{"formula": "InNb3O9", "sg": "Cc", "xc": "r²SCAN", "volume [Å³ per atom]": 12}
{"formula": "P4PrRh6", "sg": "P-6", "xc": "r²SCAN", "volume [Å³ per atom]": 15}
{"formula": "ordered inverse spinel dimagnesium titanate", "xc": "r²SCAN+U", "volume [Å³ per atom]": 11}
{"formula": "2H-zinc monoselenide", "expt.": "volume = 22.39 Å³/atom (diffraction)", "xc": "r²SCAN+rVV10", "volume [Å³ per atom]": 22}
{"formula": "AgGaO4Si", "sg": "R3c", "xc": "GGA-PBEsol", "volume [Å³ per atom]": 18}
{"formula": "cementite (triiron carbide)", "sg": "Pnma", "expt.": "volume = 9.70 Å³/atom (340 K, diffraction)", "xc": "r²SCAN", "volume [Å³ per atom]": 10}
{"formula": "InNbNi2O6", "sg": "R3", "xc": "r²SCAN+U", "volume [Å³ per atom]": 11}
{"formula": "Ni13Zn3", "sg": "Amm2", "xc": "r²SCAN", "volume [Å³ per atom]": 11}
{"formula": "magnesium fluorozirconate", "sg": "P312", "xc": "r²SCAN", "volume [Å³ per atom]": 16}
{"formula": "dilithium sulfide", "sg": "Fm-3m", "expt.": "volume = 15.62 Å³/atom (diffraction)", "xc": "HSE06+D3", "volume [Å³ per atom]": 14}
{"formula": "Ga2O10SbSr2Ta", "sg": "P2/c", "xc": "r²SCAN", "volume [Å³ per atom]": 14}
{"formula": "CuMg2InSe4", "sg": "Cm", "xc": "r²SCANh", "volume [Å³ per atom]": 25}